HCoOCl in P6_3mc, hexagonal by M05-2X -> calculated widest DOS gap near the Fermi level EF 7.963 eV, calculated energy gap between occupied and unoccupied states 7.963 eV, maximum local spin moment 2.792 μ_B
Ca2VO3 in C2/m, neutral O vacancy (next to 3 Ca and 3 V), 48-atom cell by DD-RSH-CAM -> calculated widest DOS gap near the Fermi level EF 3.076 eV, calculated energy gap between occupied and unoccupied states 3.076 eV, cell spin magnetic moment 0.000 μ_B, maximum local spin moment 2.451 μ_B
KBrF6 in R-3m, rhombohedral, K-site Cs, on 1 of 8 sublattice sites by optB86b-vdW -> calculated widest DOS gap near the Fermi level EF 4.109 eV, calculated energy gap between occupied and unoccupied states 4.109 eV
scandium indium aluminum nitride ScInAlN3 in P3m1, trigonal, In-site Zn (site 1 of 2), on 1 of 6 sublattice sites by LDA -> calculated widest DOS gap near the Fermi level EF 1.086 eV, calculated energy gap between occupied and unoccupied states 0.000 eV
Cd7S2Te5 in R3m, rhombohedral by HISS -> calculated widest DOS gap near the Fermi level EF 1.279 eV, calculated energy gap between occupied and unoccupied states 1.279 eV
wurtzite-stannite CdCu2SiS4, S-site Ge (site 2 of 3), on 1 of 16 sublattice sites by HISS -> calculated widest DOS gap near the Fermi level EF 1.160 eV, calculated energy gap between occupied and unoccupied states 0.853 eV [experiment: undoped CdCu2SiS4 (orthorhombic, Pmn21): band gap 2.45 eV]
ilmenite SnZnO3, Sn-site Mg, on 1 of 8 sublattice sites by HSE -> calculated widest DOS gap near the Fermi level EF 2.679 eV, calculated energy gap between occupied and unoccupied states 0.283 eV, cell spin magnetic moment 2 μ_B, maximum local spin moment 0.305 μ_B [experiment: undoped SnZnO3 (R-3): band gap 3.7 eV (powder, optical absorption)]
FeInB2O6 in R-3, rhombohedral by HSE (remark: not the ground state) -> calculated widest DOS gap near the Fermi level EF 3.570 eV, calculated energy gap between occupied and unoccupied states 3.570 eV, maximum local spin moment 4.248 μ_B